crystal, symmetry, case, expt., functional, remark, result
Cs2KCu3As2, R-3m, -, -, DFT-PBEsol, doubtful, conduction-band effective mass 0.54 m₀
tetragonal CdAu2Zn intermetallic, P4/mmm, -, -, DFT-HSE06, -, cell volume per atom 17.5 Å³/atom
trigonal Al2CaGe2O8, P-3, -, -, DFT-PBEsol, -, static relative permittivity 7.8
pyrite-type SnO2, -, +0.5% axial strain in the [111] direction, unstrained SnO2 (P42/mnm): volume = 11.92 Å³/atom (diffraction), N12, -, cell volume per atom 11.0 Å³/atom
hexagonal Y3PdAl5 intermetallic, P-62m, -, -, PET-MAD-S 1.6 (machine-learned potential), -, Voigt–Reuss–Hill shear modulus 53.44 GPa; modulus of elasticity (Hill average) 129.6 GPa; elastic stiffness c11 130.5 GPa; elastic stiffness c12 36.56 GPa; elastic stiffness c13 52.62 GPa; elastic stiffness c33 133.5 GPa
hexagonal BaCd2 intermetallic, P6/mmm, -, -, DFT-r2SCAN, doubtful: it relaxed to a cell whose proportions differ from the given one's by over 8%, bulk modulus B 27 GPa
orthorhombic Ge3Si, Pmma, -, -, vdW-DF3-opt2, -, cell volume per atom 22.3 Å³/atom
Cu2InAlTe4, I-42m, -, -, r²SCAN+D3(BJ)-ATM, -, ΔE_f -0.37 eV/atom
trigonal Ni2CuMg3 intermetallic, P-3m1, -, -, DFT-r2SCAN, without LO-TO splitting, maximum zone-center phonon frequency (no LO-TO splitting) 305 cm-1
BN, Fmm2, +1.8% shear strain between [001] and [010], -, GFN1-xTB (tight binding), -, total energy per atom referenced to zero strain 0.008 meV/atom; tangential stress -0.003 GPa
rhombohedral PbTl2GeBr6, R3, -, -, SevenNet-l3i5 (machine-learned potential), -, cell volume per atom 41.1 Å³/atom
tetragonal MoRuAl intermetallic, I4mm, -, -, DFT-PBEsol, without LO-TO splitting, maximum zone-center phonon frequency (no LO-TO splitting) 355 cm-1
orthorhombic Lu3GeSe2, Immm, -, -, PET-OMAD-S (machine-learned potential), -, lowest optical phonon frequency at Γ (imaginary shown as negative) 14.91 cm-1
monoclinic PbB2SO2F2, Cm, -, -, HSE06+BSE, -, E_B of the lowest-lying direct exciton 0.486 eV; spectral position of the lowest-energy bright exciton 3.645 eV; real part of the complex refractive index at 589 nm with excitonic effects 2.266
trigonal SnGeSi4, P3m1, -, -, DFT-r2SCAN, -, ΔE_f 0.10 eV/atom
monoclinic Os2Se5 (osmium selenide), C2/m, -, -, TM, -, cell volume per atom 22.7 Å³/atom